{"formula": "Sc3CuO", "sg": "P4/mbm", "xc": "DFT-PBEsol", "elastic stiffness constant C33 [GPa]": 202.1, "elastic stiffness constant C44 [GPa]": 65.16, "VRH Poisson's ratio": 0.254, "polycrystalline longitudinal sound velocity [km/s]": 6.649, "transverse elastic wave velocity in the polycrystal [km/s]": 3.816, "elastic-constant Debye temperature TD [K]": 504.6}
{"formula": "Ir5Pd", "sg": "P4/mmm", "xc": "DFT-r2SCAN", "elastic stiffness constant C33 [GPa]": 503.9, "elastic stiffness constant C44 [GPa]": 204.2, "VRH Poisson's ratio": 0.264, "polycrystalline longitudinal sound velocity [km/s]": 5.303, "transverse elastic wave velocity in the polycrystal [km/s]": 3.002, "elastic-constant Debye temperature TD [K]": 409.3}
{"formula": "tetragonal TiRu4W3", "sg": "I4/mmm", "case": "lattice parameters set to Nb3Ru4Ti values", "xc": "DFT-r2SCAN", "elastic stiffness constant C33 [GPa]": 317.0, "elastic stiffness constant C44 [GPa]": 91.09, "VRH Poisson's ratio": 0.348, "polycrystalline longitudinal sound velocity [km/s]": 5.080, "transverse elastic wave velocity in the polycrystal [km/s]": 2.452, "elastic-constant Debye temperature TD [K]": 329.5}
{"formula": "MgLa4Ag2Zn", "sg": "R-3m", "xc": "DFT-HSE06", "elastic stiffness constant C33 [GPa]": 79.39, "elastic stiffness constant C44 [GPa]": 13.33, "VRH Poisson's ratio": 0.337, "polycrystalline longitudinal sound velocity [km/s]": 3.269, "transverse elastic wave velocity in the polycrystal [km/s]": 1.622, "elastic-constant Debye temperature TD [K]": 176.7}
{"formula": "trigonal Ga2Ag2ScSr", "sg": "P-3m1", "xc": "DFT-r2SCAN", "elastic stiffness constant C33 [GPa]": 91.98, "elastic stiffness constant C44 [GPa]": 22.83, "VRH Poisson's ratio": 0.261, "polycrystalline longitudinal sound velocity [km/s]": 4.240, "transverse elastic wave velocity in the polycrystal [km/s]": 2.413, "elastic-constant Debye temperature TD [K]": 284.3}
{"formula": "rhombohedral SnZrMg2O6", "sg": "R3", "xc": "DFT-r2SCAN", "elastic stiffness constant C33 [GPa]": 269.7, "elastic stiffness constant C44 [GPa]": 100.3, "VRH Poisson's ratio": 0.265, "polycrystalline longitudinal sound velocity [km/s]": 7.587, "transverse elastic wave velocity in the polycrystal [km/s]": 4.287, "elastic-constant Debye temperature TD [K]": 632.3}
{"formula": "rhombohedral RbBrF2", "sg": "R-3m", "case": "lattice parameters set to CsBrF2 values", "xc": "DFT-HSE06", "elastic stiffness constant C33 [GPa]": 15.13, "elastic stiffness constant C44 [GPa]": 1.38, "VRH Poisson's ratio": 0.299}
{"formula": "hexagonal PtAu5", "sg": "P-62m", "xc": "DFT-r2SCAN", "elastic stiffness constant C33 [GPa]": 217.8, "elastic stiffness constant C44 [GPa]": 21.26, "VRH Poisson's ratio": 0.422, "polycrystalline longitudinal sound velocity [km/s]": 3.278, "transverse elastic wave velocity in the polycrystal [km/s]": 1.201, "elastic-constant Debye temperature TD [K]": 157.5}
{"formula": "AlAsS4", "sg": "I-4", "xc": "DFT-r2SCAN", "elastic stiffness constant C33 [GPa]": 41.29, "elastic stiffness constant C44 [GPa]": 26.32, "VRH Poisson's ratio": 0.231, "polycrystalline longitudinal sound velocity [km/s]": 4.057, "transverse elastic wave velocity in the polycrystal [km/s]": 2.399, "elastic-constant Debye temperature TD [K]": 273.8}
{"formula": "rhombohedral CaRb2Se2O8", "sg": "R-3m", "case": "lattice parameters set to Rb2PbSe2O8 values", "xc": "DFT-PBEsol", "elastic stiffness constant C33 [GPa]": 54.43, "elastic stiffness constant C44 [GPa]": 14.17, "VRH Poisson's ratio": 0.293, "polycrystalline longitudinal sound velocity [km/s]": 3.588, "transverse elastic wave velocity in the polycrystal [km/s]": 1.940, "elastic-constant Debye temperature TD [K]": 254.7}
{"formula": "tetragonal Hg2SiTe4", "sg": "I-42m", "xc": "AM05", "elastic stiffness constant C33 [GPa]": 34.56, "elastic stiffness constant C44 [GPa]": 20.99, "VRH Poisson's ratio": 0.281, "polycrystalline longitudinal sound velocity [km/s]": 2.607, "transverse elastic wave velocity in the polycrystal [km/s]": 1.438, "elastic-constant Debye temperature TD [K]": 147.1}
{"formula": "tetragonal Ti2SiBiTe2", "sg": "P-4m2", "xc": "r2SCAN+D3(BJ)", "elastic stiffness constant C33 [GPa]": 172.1, "elastic stiffness constant C44 [GPa]": 41.13, "VRH Poisson's ratio": 0.286}
{"formula": "rhombohedral Zn4CdLi3Pd4Ba4", "sg": "R3m", "xc": "DFT-r2SCAN", "elastic stiffness constant C33 [GPa]": 47.63, "elastic stiffness constant C44 [GPa]": 9.89, "VRH Poisson's ratio": 0.345, "polycrystalline longitudinal sound velocity [km/s]": 3.188, "transverse elastic wave velocity in the polycrystal [km/s]": 1.552, "elastic-constant Debye temperature TD [K]": 177.5}
{"formula": "zircon-type ZrSiO4", "xc": "DFT-HSE06", "elastic stiffness constant C33 [GPa]": 492.2, "elastic stiffness constant C44 [GPa]": 111.1, "VRH Poisson's ratio": 0.296, "polycrystalline longitudinal sound velocity [km/s]": 8.941, "transverse elastic wave velocity in the polycrystal [km/s]": 4.812, "elastic-constant Debye temperature TD [K]": 721.6, "expt.": "C33 489.6 GPa (zircon), C44 113.5 GPa (zircon, 293 K, resonant ultrasound spectroscopy), Poisson's ratio 0.25 (zircon, 298 K), longitudinal speed of sound 8.935 km/s (zircon, single crystal, 298 K, Hill average from single-crystal elastic constants, ultrasonic pulse), transverse speed of sound 4.828 km/s (zircon, single crystal, 298 K, Hill average from single-crystal elastic constants, ultrasonic pulse), Debye temperature 718 K (single crystal, from elastic constants, mean sound speed from measured single-crystal elastic constants)"}
{"formula": "rhombohedral TaS2", "sg": "R-3m", "xc": "r2SCAN+D3(BJ)", "elastic stiffness constant C33 [GPa]": 52.38, "elastic stiffness constant C44 [GPa]": 10.94, "VRH Poisson's ratio": 0.243}
{"formula": "hexagonal SnTaSe2", "sg": "P63/mmc", "xc": "DFT-HSE06", "elastic stiffness constant C33 [GPa]": 166.5, "elastic stiffness constant C44 [GPa]": 9.21, "VRH Poisson's ratio": 0.316}
{"formula": "GaAsS4", "sg": "I-4", "xc": "DFT-r2SCAN", "elastic stiffness constant C33 [GPa]": 44.02, "elastic stiffness constant C44 [GPa]": 26.26, "VRH Poisson's ratio": 0.229, "polycrystalline longitudinal sound velocity [km/s]": 3.727, "transverse elastic wave velocity in the polycrystal [km/s]": 2.210, "elastic-constant Debye temperature TD [K]": 252.1}
{"formula": "tetragonal HgCu2Sc3", "sg": "P4/mmm", "xc": "DFT-PBEsol", "elastic stiffness constant C33 [GPa]": 134.9, "elastic stiffness constant C44 [GPa]": 58.60, "VRH Poisson's ratio": 0.302, "polycrystalline longitudinal sound velocity [km/s]": 4.621, "transverse elastic wave velocity in the polycrystal [km/s]": 2.459, "elastic-constant Debye temperature TD [K]": 312.5}
{"formula": "Pd9AuSn2", "sg": "P4/mmm", "xc": "DFT-HSE06", "elastic stiffness constant C33 [GPa]": 204.1, "elastic stiffness constant C44 [GPa]": 56.29, "VRH Poisson's ratio": 0.378, "polycrystalline longitudinal sound velocity [km/s]": 4.261, "transverse elastic wave velocity in the polycrystal [km/s]": 1.885, "elastic-constant Debye temperature TD [K]": 252.2}
{"formula": "ScTlSe2", "sg": "R-3m", "xc": "DFT-PBEsol", "elastic stiffness constant C33 [GPa]": 92.33, "elastic stiffness constant C44 [GPa]": 33.48, "VRH Poisson's ratio": 0.257, "polycrystalline longitudinal sound velocity [km/s]": 3.613, "transverse elastic wave velocity in the polycrystal [km/s]": 2.067, "elastic-constant Debye temperature TD [K]": 233.8}
{"formula": "tetragonal Al3PtIr2", "sg": "P4/mmm", "case": "lattice parameters set to Co2PtAl3 values", "xc": "DFT-r2SCAN", "elastic stiffness constant C33 [GPa]": 433.3, "elastic stiffness constant C44 [GPa]": 183.2, "VRH Poisson's ratio": 0.328, "polycrystalline longitudinal sound velocity [km/s]": 6.266, "transverse elastic wave velocity in the polycrystal [km/s]": 3.173, "elastic-constant Debye temperature TD [K]": 458.7}
{"formula": "Sc4NiPd2Zn", "sg": "R-3m", "xc": "DFT-HSE06", "elastic stiffness constant C33 [GPa]": 163.0, "elastic stiffness constant C44 [GPa]": 21.92, "VRH Poisson's ratio": 0.372, "polycrystalline longitudinal sound velocity [km/s]": 4.874, "transverse elastic wave velocity in the polycrystal [km/s]": 2.198, "elastic-constant Debye temperature TD [K]": 283.2}
{"formula": "Ti3MoRu2", "sg": "P4/mmm", "xc": "DFT-r2SCAN", "elastic stiffness constant C33 [GPa]": 369.8, "elastic stiffness constant C44 [GPa]": 76.56, "VRH Poisson's ratio": 0.318, "polycrystalline longitudinal sound velocity [km/s]": 6.333, "transverse elastic wave velocity in the polycrystal [km/s]": 3.273, "elastic-constant Debye temperature TD [K]": 443.4}
{"formula": "trigonal In3Se2S", "sg": "P3m1", "xc": "rev-vdW-DF2", "elastic stiffness constant C33 [GPa]": 32.62, "elastic stiffness constant C44 [GPa]": 10.08, "VRH Poisson's ratio": 0.268}
{"formula": "trigonal YGeTaO6", "sg": "P-31c", "xc": "DFT-r2SCAN", "elastic stiffness constant C33 [GPa]": 205.0, "elastic stiffness constant C44 [GPa]": 82.28, "VRH Poisson's ratio": 0.300, "polycrystalline longitudinal sound velocity [km/s]": 6.482, "transverse elastic wave velocity in the polycrystal [km/s]": 3.466, "elastic-constant Debye temperature TD [K]": 500.9}
{"formula": "rhombohedral TlInCl6", "sg": "R-3", "xc": "DFT-PBEsol", "elastic stiffness constant C33 [GPa]": 51.20, "elastic stiffness constant C44 [GPa]": 19.83, "VRH Poisson's ratio": 0.256, "polycrystalline longitudinal sound velocity [km/s]": 3.175, "transverse elastic wave velocity in the polycrystal [km/s]": 1.818, "elastic-constant Debye temperature TD [K]": 205.4}
{"formula": "rhombohedral Tl2BaSe2O8", "sg": "R-3m", "xc": "DFT-HSE06", "elastic stiffness constant C33 [GPa]": 33.51, "elastic stiffness constant C44 [GPa]": 8.49, "VRH Poisson's ratio": 0.414}
{"formula": "tetragonal LiMgP", "sg": "P4/nmm", "xc": "DFT-HSE06", "elastic stiffness constant C33 [GPa]": 120.5, "elastic stiffness constant C44 [GPa]": 61.16, "VRH Poisson's ratio": 0.185, "polycrystalline longitudinal sound velocity [km/s]": 7.675, "transverse elastic wave velocity in the polycrystal [km/s]": 4.773, "elastic-constant Debye temperature TD [K]": 624.6}
{"formula": "rhombohedral C6H18B3Cl6N3Ge3", "sg": "R3c", "xc": "rVV10", "elastic stiffness constant C33 [GPa]": 17.06, "elastic stiffness constant C44 [GPa]": 4.63, "VRH Poisson's ratio": 0.299}
{"formula": "trigonal ZnCa2O3", "sg": "P-3m1", "xc": "DFT (LDA)", "elastic stiffness constant C33 [GPa]": 253.7, "elastic stiffness constant C44 [GPa]": 75.62, "VRH Poisson's ratio": 0.307, "polycrystalline longitudinal sound velocity [km/s]": 7.212, "transverse elastic wave velocity in the polycrystal [km/s]": 3.805, "elastic-constant Debye temperature TD [K]": 558.1}
{"formula": "tetragonal PbGeSi4N8", "sg": "I-4", "xc": "DFT-PBEsol", "elastic stiffness constant C33 [GPa]": 267.6, "elastic stiffness constant C44 [GPa]": 139.0, "VRH Poisson's ratio": 0.297, "polycrystalline longitudinal sound velocity [km/s]": 7.993, "transverse elastic wave velocity in the polycrystal [km/s]": 4.295, "elastic-constant Debye temperature TD [K]": 641.5}
{"formula": "LiCaBN2", "sg": "I-4m2", "xc": "DFT (LDA)", "elastic stiffness constant C33 [GPa]": 96.19, "elastic stiffness constant C44 [GPa]": 4.35, "VRH Poisson's ratio": 0.433, "polycrystalline longitudinal sound velocity [km/s]": 6.723, "transverse elastic wave velocity in the polycrystal [km/s]": 2.303, "elastic-constant Debye temperature TD [K]": 312.2}